DFT results

[LDA] tetragonal V2Pt3Zn (P4/mmm), -1.5% uniaxial strain along [001]: V/N = 13 A^3/atom
[mBEEF] tetragonal Rb2SF4Cl2 (I4/m): V/N = 24 A^3/atom
[HSE06] monoclinic RbPbSbBr4Cl2 (C2): V/N = 40 A^3/atom
[r2SCAN] Mo2IrCu (Fmmm): V/N = 14 A^3/atom
[EAM (force field)] Pt8NiAu (P4/m): V/N = 15 A^3/atom
[rev-vdW-DF2] TiZrCN (R3m): V/N = 11 A^3/atom
[HSE06+D3(BJ)] tetragonal NbSiSe (P4/nmm): V/N = 17 A^3/atom
[MACE-MPA-0 (machine-learned potential)] rhombohedral LiCuAl2O4 (R-3m), 2 + 2 superlattice: V/N = 10 A^3/atom
[LDA] zircon-type hafnium silicate, -2% biaxial strain in the (110) plane: V/N = 10 A^3/atom [experiment: unstrained HfSiO4 (I41/amd): volume = 10.73 Å³/atom (diffraction)]
[r2SCAN] trigonal In2GaAsSb2 (P3m1), -0.75% biaxial strain in the (0001) plane: V/N = 31 A^3/atom
[HISS] monoclinic Cu2CdSiSe2Te2 (C2): V/N = 25 A^3/atom
[r2SCAN] rhombohedral MgCN2 (magnesium cyanamide) (R-3m): V/N = 11 A^3/atom
[HSE06] MgZnSe2 (P-4m2), at 2 GPa: V/N = 24 A^3/atom
[PBEsol] hexagonal Hf4AsC2S (P-6m2): V/N = 15 A^3/atom
[r2SCAN] rhombohedral SrBi2SnO6 (R3), at 4 GPa: V/N = 15 A^3/atom
[HSE06] trigonal TiV3C2P2 (P3m1): V/N = 11 A^3/atom